Q: What does PBE0 give for half-Heusler GdPdBi?
A: The C33 is 139 GPa, the C44 is 44.2 GPa and the C66 is 44.2 GPa.

Experimentally, SrSe (Fm-3m) has a bulk modulus of 45 GPa (powder, high-pressure X-ray diffraction).
Task: estimate the B3LYP result for rocksalt SrSe.
Answer: bulk modulus B 41 GPa

Task: estimate the optB86b-vdW result for defect chalcopyrite ZnGa2Se4 (No. 82).
Answer: formation energy per atom -0.62 eV/atom

Task: estimate the revTPSS result for Ir3Ge7-type Mo3Sb7.
Answer: spin moment at the Mo site 0.00 Bohr magnetons

Q: What does RPA give for beta-Ti3Au (geometry optimized with r2SCAN) (remark: from hcp Ti)?
A: The formation energy per atom is -0.32 eV/atom.

Task: estimate the PBE+D3 result for monoclinic ZrO2 (No. 14).
Answer: C33 224 GPa, C44 81.9 GPa and C66 125 GPa

Q: What does revPBE+D3 give for Mg2GeSe4 (No. 62)?
A: The average volume per atom is 23.0 A^3/atom.

Q: What does vdW-DF3-opt2 give for FeGe(OH)6 (No. 1)?
A: The average volume per atom is 7.5 A^3/atom.

Q: What does RPBE give for skutterudite RhAs3?
A: The orientation-averaged shear modulus G is 70.2 GPa, the isotropic modulus of elasticity E is 173 GPa, the isotropic Poisson's ratio is 0.234, the C11 is 208 GPa, the C12 is 58.7 GPa and the C13 is 58.7 GPa.

Measurements on Li2B4O7 (I41cd) find a volume of 8.85 Å³/atom (diffraction).
Q: What does PBE0 give for Li2B4O7 (No. 110)?
A: The average volume per atom is 9.2 A^3/atom.

In experiments on BiTeCl (P63mc), the band gap is 0.7 eV (polar hexagonal layered, optical spectroscopy).
Task: estimate the HSE06 hybrid DFT result for BiTeCl (No. 186).
Answer: theoretical VBM–CBM gap 2.05 eV

Measurements on Ni2P (P-62m) find a volume of 11.17 Å³/atom (diffraction).
Task: estimate the vdW-DF3-opt2 result for hexagonal Ni2P.
Answer: average volume per atom 11.0 A^3/atom

In experiments on Ag2In2GeSe6 (Cc), the band gap is 1.62 eV (100 K, optical absorption edge).
Task: estimate the CAM-B3LYP result for Ag2In2GeSe6 (No. 9) (at the r2SCAN+rVV10 geometry).
Answer: theoretical smallest direct band-gap energy Eg,dir 3.88 eV

Q: What does HSE06 hybrid DFT give for δ-MoN (No. 186)?
A: The spin moment at the Mo site is 0.00 Bohr magnetons.

In the lab, Ca4Al6WO16 (I-43m) shows a = 9.29 Å (diffraction).
Task: estimate the PBE+D3 result for aluminate sodalite Ca4Al6WO16 (No. 217) (remark: D3 may have made this false).
Answer: a 9.383 angstrom

Experimentally, Ir (Fm-3m) has a C44 of 270 GPa (0 K).
Task: estimate the DFT (PBE) result for fcc Ir (No. 225).
Answer: C33 586 GPa, C44 256 GPa and C66 256 GPa